According to rVV10, rhombohedral antimony(III) iodide (R3̄, #148) has a volume of 41.8 Å3/atom. In the lab, it shows a volume of 42.20 Å³/atom (diffraction).

According to BEEF-vdW, perovskite neodymium gallium oxide has a longitudinal sound speed of 5.96 km/s, a speed of sound (shear) of 3.23 km/s and a characteristic Debye temperature Θ of 465 K. Experiment gives it a Debye temperature of 514.2 K (77 K, from elastic constants, ultrasonic elastic constants).

According to BLYP, D022 TaPd₃ (I4/mmm, #139) has a length of lattice vector a of 3.989 Å and a c-axis lattice parameter of 8.203 Å. When TaPd3 (I4/mmm) is measured, a = 3.88, c = 7.978 Å (D022).

According to r²SCAN+rVV10, ScNi2 (Fd-3m) has a length of lattice vector a of 6.826 Å. Experimentally, ScNi2 (Fd-3m) has a = 6.926 Å (C15 Cu2Mg type).

According to HSE06 hybrid DFT, CsCu₂I₃ (Cmcm, #63) has a volume of 38.1 Å3/atom. In experiments on it, the volume is 35.30 Å³/atom (diffraction).

According to optB86b-vdW, KCu₃S₂ (C2/m, #12) has a length of lattice vector a of 14.510 Å, a b-axis lattice constant of 3.874 Å, a c-axis lattice parameter of 8.179 Å and a lattice parameter β of 113.29 deg. In experiments on it, a = 14.773, b = 3.946, c = 8.182 Å (single crystal, X-ray diffraction, on the paper's own axes).

At the BLYP level, rocksalt ytterbium(II) telluride shows a volume of 33.8 Å3/atom. In experiments on it, the volume is 32.31 Å³/atom (diffraction).

According to HSE06+D3, Sr2PbO4-type dicadmium stannate has a computed electronic band gap of 2.20 eV.

According to DFT (PBEsol), chalcopyrite MgSiP2 (I-42d) has a volume of 20.7 Å3/atom. As measured, it has a volume of 20.65 Å³/atom (diffraction).

According to LC-ωPBE, Zn₂MoO₄(TeO₃) (P2₁, #4) (geometry: r2SCAN) has a computed electronic band gap of 10.14 eV.

According to DFT (PBEsol), γ-indium(II) selenide (R3m, #160) has a ΔE_f of -0.48 eV/atom. In experiments on InSe (R3m), the formation enthalpy is -118 kJ/mol (at 298 K).

At the r²SCAN+rVV10 level, Cs5P5Se12 (P-4) shows an E_coh of 3.20 eV/atom.

According to HSE06 hybrid DFT, cobalt ferrite (Imma, #74) has a length of lattice vector a of 5.935 Å, a b-axis lattice constant of 5.892 Å and a c-axis lattice parameter of 8.401 Å.

At the r²SCAN+rVV10 level, B2 YIr (Pm-3m) shows a ΔE_f of -0.84 eV/atom. Experiment gives YIr (Pm-3m) a formation enthalpy of -132 kJ/mol (powder, direct synthesis calorimetry at 1473 K).

According to vdW-DF-cx, B2 HfRh has a length of lattice vector a of 3.232 Å. In the lab, it shows a = 3.227 Å (CsCl type, X-ray diffraction).

According to r2SCAN meta-GGA, Gd5Si3 (P63/mcm) has a length of lattice vector a of 8.612 Å and a c-axis lattice parameter of 6.374 Å. As measured, it has a = 8.51, c = 6.39 Å (Mn5Si3 type).